Crystal & Symmetry & System & Functional & Result & expt. \\
\hline
Na$_{2}$LiRh$_{3}$O$_{6}$ & C2/m, monoclinic & - & DFT (PBEsol) & D$_{calc}$ 6.142 g cm⁻³; average nearest-neighbour interatomic distance 2.111 Å; lattice parameter a 5.374 Å; cell parameter along the b axis 9.302 Å; unit-cell edge length c 5.267 Å; ∠(a, c) of the conventional cell 110.0 degrees & - \\
B2 AuZn & - & - & PET-OMAD-S (machine-learned potential) & average volume per atom 15.3 Å3/atom & volume = 15.58 Å³/atom (diffraction) \\
InBN2 & P-4m2 & -1% biaxial strain in the (110) plane & DFT (PBEsol) & lattice strain Δd/d$_{0}$ of the (110) planes 1.028 % & - \\
hcp yttrium & P6$_{3}$/mmc, hexagonal & +0.75% equibiaxial strain in (11-20) & DFT (PBEsol) & lattice strain Δd/d$_{0}$ of the (11-20) planes -0.470 % & - \\
beta-cadmium indium selenide & I-4, tetragonal & - & PET-OMAD-S (machine-learned potential) & compression modulus 28 GPa & - \\
ZrWTi$_{2}$Si$_{4}$ & I-4m2, tetragonal & - & DFT (PBEsol) & D$_{calc}$ 6.092 g cm⁻³; average nearest-neighbour interatomic distance 2.514 Å; lattice parameter a 5.093 Å; unit-cell edge length c 10.15 Å; average nearest-neighbor distance at the 6-coordinate Si site 2.544 Å & - \\
Mo3Ti & Pm-3n & - & DFT (r2SCAN) & ν$_{H}$ 0.356; polycrystalline P-wave velocity 6.038 km/s; polycrystalline shear wave velocity 2.855 km/s; Debye temperature from elastic constants 380.8 K & - \\
L12 Ag$_{3}$In & - & - & PET-OMAD-S (machine-learned potential) & average volume per atom 17.8 Å3/atom & volume = 17.79 Å³/atom (diffraction) \\
CaCu5-type LaCu$_{5}$ & P6/mmm, hexagonal & - & LDA+SOC & DOS within ~0.2 eV of E$_{F}$ 0.659 states/eV per atom & - \\
chalcopyrite CuInS2 & I-42d & - & DFT (PBEsol) & lattice parameter a 5.485 Å; unit-cell edge length c 11.05 Å; D$_{calc}$ 4.843 g cm⁻³; average nearest-neighbour interatomic distance 2.335 Å & a = 5.52 Å (298 K), density = 4.75 g/cm³ (chalcopyrite) \\
alpha-lithium oxide & - & +2.25% [001]/[110] shear strain & DFT (PBEsol) & lowest Γ-point phonon frequency excluding acoustic modes (imaginary reported as negative) 425.3 1/cm & - \\
rock-salt CsCl & Fm-3m & - & DFT (PBEsol) & theoretical E$_{g}$ 4.90 eV & CsCl (Pm-3m): band gap = 8.3 eV \\